Calculated properties

## PdCoO₂ delafossite
DFT (PBE) results
volume: 10.6 Å³ per atom

## monoclinic ZnV₂O₆ (C2, no. 5), at 20 GPa
PET-MAD-S 1.6+D3(BJ) (machine-learned potential) results
volume: 9.5 Å³ per atom
experiment: ZnV2O6 (C2) at ambient pressure: volume = 11.07 Å³/atom (diffraction)

## orthorhombic Ni₅AuZn₆ (Pmmm, no. 47), (100) plane strained biaxially by +3%
DFT (PBE) results
volume: 12.9 Å³ per atom

## CaPbTi2O6 (Pmm2)
SevenNet-l3i5 (machine-learned potential) results
remark: doubtful: it relaxed to a cell whose proportions differ from the given one's by over 8%
volume: 13.6 Å³ per atom

## Zn6STe5 (P-4m2)
DFT (PBEsol) results
volume: 26.3 Å³ per atom

## Al2PAs (R3m), at 0.5 GPa
GFN1-xTB (tight binding) results
volume: 21.3 Å³ per atom

## orthorhombic ordered W₀.₅Mo₀.₅O₃ (Cmmm, no. 65)
PET-OMAD-S (machine-learned potential) results
volume: 15.0 Å³ per atom

## WMo2ReS8 (Pmm2), +0.75% uniaxial strain along [001]
PBE+D3(BJ) results
volume: 17.3 Å³ per atom

## tetragonal ordered Hf₀.₅Zr₀.₅O₂ (P4̄m2, no. 115), (001) plane strained biaxially by +2.4%
DFT (r2SCAN) results
volume: 11.6 Å³ per atom

## trigonal MnCoSeTe (P3m1, no. 156)
PET-OMat-S (machine-learned potential) results
volume: 18.3 Å³ per atom

## zinc-blende Si₀.₅Ge₀.₅
DFT (PBE) results
volume: 22.4 Å³ per atom

## trigonal GaAl₅P₃As₃ (P3m1, no. 156), (0001) plane strained biaxially by +1%
DFT (PBEsol) results
volume: 21.9 Å³ per atom

## trigonal SrMn₂P₂ (P3̄m1, no. 164)
DFT (PBEsol) results
volume: 17.5 Å³ per atom

## Al2NP (P3m1)
DFT (PBE) results
volume: 15.3 Å³ per atom

## hexagonal WN (P6̄m2, no. 187), ε_[112̄0] = -0.75%, uniaxial
DFT (PBE) results
volume: 10.3 Å³ per atom
experiment: unstrained WN (P-6m2): volume = 10.23 Å³/atom (diffraction)

## tetragonal ordered GaP₀.₈As₀.₂ (I4̄m2, no. 119)
PET-OMAD-S (machine-learned potential) results
volume: 20.6 Å³ per atom

## trigonal Pb₂MgS₂Se (P3̄m1, no. 164)
DFT (PBEsol) results
volume: 23.8 Å³ per atom

## double perovskite Sr₂MgMoO₆ (I4/m, no. 87)
DFT (PBEsol) results
volume: 12.2 Å³ per atom
experiment: Sr2MgMoO6 (P-1): volume = 12.29 Å³/atom (diffraction)

## purple gold (AuAl₂), at 20 GPa
EAM (force field) results
volume: 16.2 Å³ per atom
experiment: AuAl2 (Fm-3m) at ambient pressure: volume = 18.00 Å³/atom (diffraction)

## L12 TaCo₃ (Pm3̄m, no. 221), (110) plane strained biaxially by +1.5%
optB88-vdW results
volume: 12.2 Å³ per atom
experiment: unstrained TaCo3 (Pm-3m): volume = 12.36 Å³/atom (diffraction)

## orthorhombic ZrPtSi₂ (Pmma, no. 51)
DFT (r2SCAN) results
volume: 16.6 Å³ per atom

## In4P2AsSb (Pm)
PBE+D3(BJ) results
volume: 28.4 Å³ per atom

## BaHg (Pm-3m), +2% biaxial strain in the (001) plane
PET-OMat-S (machine-learned potential) results
volume: 38.6 Å³ per atom

## zinc-blende ZnS (F-43m), at 4 GPa
Stillinger-Weber (force field) results
volume: 19.0 Å³ per atom
experiment: ZnS (F-43m) at ambient pressure: volume = 19.84 Å³/atom (diffraction)

## orthorhombic TiNbGe₄ (F222, no. 22)
DFT (PBE) results
volume: 16.3 Å³ per atom

## tetragonal YTaO₄ (I4₁md, no. 109)
SevenNet-0 (machine-learned potential) results
volume: 13.6 Å³ per atom
experiment: YTaO4 (P2/c): volume = 12.25 Å³/atom (diffraction)

## monoclinic NiCuSe₂S₂ (P2/m, no. 10)
SevenNet-0 (machine-learned potential) results
volume: 17.6 Å³ per atom

## orthorhombic Ca₃Mn₂O₇ (Cmcm, no. 63), ε_[001] = -2.4%, uniaxial
MACE-MPA-0+D3(BJ) (machine-learned potential) results
volume: 11.3 Å³ per atom
experiment: unstrained Ca3Mn2O7 (Cmcm): volume = 11.21 Å³/atom (diffraction)

## orthorhombic PdSn (Pnma, no. 62), (010) plane strained biaxially by +1%
MACE-MPA-0 (machine-learned potential) results
volume: 20.0 Å³ per atom
experiment: unstrained PdSn (Pnma): volume = 18.74 Å³/atom (diffraction)

## tetragonal BaCaTa₂O₆ (I4̄2m, no. 121)
DFT (PBEsol) results
volume: 13.1 Å³ per atom

## monoclinic Ag₂AsO₃F (C2/c, no. 15), ε_[100] = -4.5%, uniaxial
DFT (PBEsol) results
volume: 14.1 Å³ per atom

## orthorhombic Bi₂WO₆ (Aea2, no. 41)
DFT (PBEsol) results
volume: 13.8 Å³ per atom
experiment: Bi2WO6 (Pca21): volume = 13.53 Å³/atom (296 K, diffraction)